First-principles data

Calculations on intermetallic FeCo2Au4 (#166) with DFT (PBEsol) yield a net magnetization of 0.92 Bohr magnetons per atom.

When Ta2O5 (phase not stated) at ambient pressure is measured, the band gap is 3.9 eV. Calculations on lambda-tantalum pentoxide (#55) (at 10 GPa) with PW91 yield a computed band gap Eg of 2.09 eV.

Calculations on the silver indium chloride AgInCl4 (#12) (+1.5% biaxial strain in the (100) plane) with PET-OMAD-S+D3(BJ) (machine-learned potential) yield a min. optical phonon freq. at Γ (imag. as negative) of 34.88 cm-1.

Calculations on SrCaHf2O6 (P4/mmm) (at 6 GPa) with DFT (PBE) yield a V/N of 13.5 Å³ per atom.

With DFT (PBEsol), we obtain for Hf3Ta3Al6C10 (P-3m1) a V/N of 11.4 Å³ per atom.

With GFN1-xTB (tight binding), we obtain for the hafnium titanium oxide HfTi3O8 (#10) (-1.5% biaxial strain in the (001) plane) an electron band mass of 1.41 m0.

With PET-OMAD-S (machine-learned potential), we obtain for intermetallic Cu3Bi3Sn2 (#99) an E_form of 0.18 eV atom⁻¹.

Experiment gives AgI (P63mc) a band gap of 2.8 eV. Calculations on CsCl-type silver iodide (#221) with GFN1-xTB (tight binding) yield a computed minimum vertical band gap of 1.717 eV.